Simulation summary

With DFT (LDA), we obtain for Mn<sub>2</sub>HgSn [Pmmm] (+4.5% isotropic strain within the (100) plane) a density of states within about 0.4 eV of the Fermi energy of 0.691 states/eV per atom and a largest atomic spin magnetic moment of 3.932 Bohr magnetons. Calculations on InGaSiO<sub>4</sub> [C2/m] with DFT (PBEsol) yield a density of states within about 0.4 eV of the Fermi energy of 0.154 states/eV per atom. With DFT (LDA), we obtain for Al<sub>2</sub>SbCl [P-6m2] a density of states within about 0.2 eV of the Fermi energy of 0.439 states/eV per atom. Calculations on MoW<sub>6</sub>Co [P-6m2] with DFT (r2SCAN) yield a net magnetic moment μ of 0.2 μB/atom. With DFT (PBEsol), we obtain for ordered Ta<sub>0.5</sub>Nb<sub>1.5</sub>AsBi [Pmm2] ([001] axis strained uniaxially by +4.5%) a lattice parameter a of 3.519 Å, a b lattice parameter of 3.559 Å, a c-axis length of 12.85 Å, a ρ<sub>calc</sub> of 10.60 g cm⁻³, an avg. NN distance r<sub>NN</sub> of 2.701 Å and a shortest Nb–neighbor distance in the first coordination shell of 2.643 Å. With DFT (r2SCAN), we obtain for antiperovskite Sr<sub>3</sub>SnO ([110] axis strained uniaxially by -3%) a V/N of 27 Å^3/atom. With DFT (PBE), we obtain for a two-dimensional structure of HfSnS<sub>2</sub>Se<sub>2</sub> (biaxially strained in plane by +3%) (remark: doubtful) an electron affinity of 6.0 eV. With r2SCAN+D3(BJ), we obtain for ordered InSe<sub>0.75</sub>S<sub>0.25</sub> [P-3m1] (P-3m1 atomic arrangement with 17% mixed pairs) a hole conductivity effective mass (directional harmonic mean) of 0.257 mₑ and a ΔE relative to the P3m1 configuration of 0.019 meV/atom. With MACE-MPA-0 (machine-learned potential), we obtain for Ti3Co3SnSi2 [P-62m] a Voigt–Reuss–Hill shear modulus of 68.13 GPa, a Young's modulus E in the Hill approximation of 179.1 GPa, a C<sub>11</sub> of 218.2 GPa, a C<sub>12</sub> of 101.6 GPa, a C<sub>13</sub> of 142.6 GPa and a C<sub>33</sub> of 270.5 GPa. Calculations on trichromium silicide (Cr<sub>3</sub>Si) [Fm-3m] with MS2 (remark: doubtful) yield a V/N of 12 Å^3/atom. In the lab, Cr3Si (Pm-3n) shows a volume of 11.81 Å³/atom (diffraction). Calculations on orthorhombic tridymite (SiO2) [C2221] (+3% uniaxial strain along [010]) with DFT (PBE) yield a hole conductivity effective mass (directional harmonic mean) of 4.295 mₑ, an energy relative to the unstrained structure of 3.175 meV/atom and an applied uniaxial stress (σ > 0 for tension) of 2.408 GPa. With MACE-MPA-0 (machine-learned potential), we obtain for Al5P3As2 [R3m] a V/N of 22 Å^3/atom. Calculations on HFeSe<sub>2</sub> [P-1] with PW91 yield a net magnetic moment μ of 0.0 μB/atom. Calculations on BiRuAl<sub>2</sub>O<sub>6</sub> [R3] with DFT (PBEsol) yield an E<sub>f</sub> of -1.9 eV per atom. With DFT (PBE), we obtain for palladium dioxide (PdO<sub>2</sub>) [I4<sub>1</sub>/amd] a density of states within about 0.2 eV of the Fermi energy of 0.558 states/eV per atom. Calculations on Mo<sub>3</sub>VS<sub>7</sub>Se [Cm] ([001]–[010] shear strain: +3.38%) with GFN1-xTB (tight binding) yield a density of states within about 0.4 eV of the Fermi energy of 0.410 states/eV per atom. With DFT (LDA), we obtain for SrPbTi<sub>2</sub>O<sub>6</sub> [P4/mmm] a computed E<sub>g</sub> (direct) of 2.001 eV. With HSE03, we obtain for Zn2BVO6 [R3] a computed E<sub>g</sub> (direct) of 3.913 eV. Calculations on CSi<sub>9</sub> [I-4] with SevenNet-0 (machine-learned potential) yield a C<sub>44</sub> of 46.72 GPa, a VRH Poisson's ratio of 0.313, a Vickers hardness H<sub>V</sub> from an empirical formula of 5.934 GPa, a polycrystalline P-wave velocity of 7.700 km s⁻¹, a speed of sound (shear waves, polycrystal) of 4.017 km s⁻¹ and a Θ<sub>D</sub> (elastic) of 510.1 K. With DFT (PBE), we obtain for Ba<sub>3</sub>HfTi<sub>2</sub>O<sub>9</sub> [Cmm2] (remark: doubtful: it includes the strain energy of another functional's geometry) an E<sub>f</sub> of -3.2 eV per atom. Calculations on LiLa2FeO6 [R-3] (-1.2% biaxial strain in the (0001) plane) with hybrid DFT (HSE06) (remark: doubtful: the step to a band edge, which was taken from another method's bands, may not hold here) yield a computed band gap of 2.6 eV. Calculations on Ga<sub>5</sub>AlP<sub>5</sub>As [Cm] (-1% isotropic strain within the (001) plane) with DFT (LDA) yield a hole conductivity effective mass (directional harmonic mean) of 0.227 mₑ, an energy relative to the unstrained structure of 2.179 meV/atom and a ⟨σ<sub>∥</sub>⟩ (tension positive) of -1.655 GPa. With DFT (LDA), we obtain for B2 ruthenium aluminide a ρ<sub>calc</sub> of 8.214 g cm⁻³, an avg. NN distance r<sub>NN</sub> of 2.562 Å, a lattice parameter a of 2.958 Å and a mean Ru-site bond distance (CN = 8) of 2.562 Å. In experiments on RuAl (Pm-3m), the density is 7.87 g/cm³ (CsCl type (B2), theoretical density) and a = 2.992 Å (diffraction). Calculations on Pb<sub>6</sub>SeTe<sub>5</sub> [C2/m] (+1.2% isotropic strain within the (100) plane) with DFT (PBE) yield an electron effective mass m* of 0.14 mₑ. Calculations on Ti4FeIr2Co [R-3m] with MACE-MPA-0 (machine-learned potential) yield an E<sub>f</sub> of -0.7 eV per atom. Calculations on Ba<sub>2</sub>TiSnO<sub>6</sub> [P4/mmm] with SCAN (remark: doubtful: it includes the strain energy of another functional's geometry) yield an E<sub>f</sub> of -3.0 eV per atom. Calculations on FePtP [P-62m] with DFT (PBE) yield a V/N of 14 Å^3/atom. With HSEsol, we obtain for ordered In<sub>0.75</sub>Al<sub>0.25</sub>P<sub>0.5</sub>As<sub>0.5</sub> [Cm] a computed band gap of 1.0 eV. With DFT (PBEsol), we obtain for ordered Ga<sub>0.8</sub>Al<sub>0.2</sub>P<sub>0.6</sub>As<sub>0.4</sub> [Cm] a hole conductivity effective mass (directional harmonic mean) of 0.201 mₑ. Calculations on SrCaFeTaO<sub>6</sub> [F-43m] with DFT (PBEsol) yield an E<sub>f</sub> of -2.6 eV per atom. With PET-OMAD-S (machine-learned potential), we obtain for PdAuSn<sub>8</sub> [C222] a Voigt–Reuss–Hill shear modulus of 12.04 GPa, a Young's modulus E in the Hill approximation of 33.88 GPa, a VRH Poisson's ratio of 0.408, a polycrystalline P-wave velocity of 2.991 km s⁻¹, a speed of sound (shear waves, polycrystal) of 1.181 km s⁻¹ and a Θ<sub>D</sub> (elastic) of 137.9 K. With PBE+D3(BJ), we obtain for MoReSn<sub>2</sub>S<sub>8</sub> [P3m1] ([11-20] axis strained uniaxially by +1.2%) a density of states within about 0.4 eV of the Fermi energy of 0.220 states/eV per atom, an energy relative to the unstrained structure of 1.042 meV/atom and an applied uniaxial stress (σ > 0 for tension) of 1.539 GPa.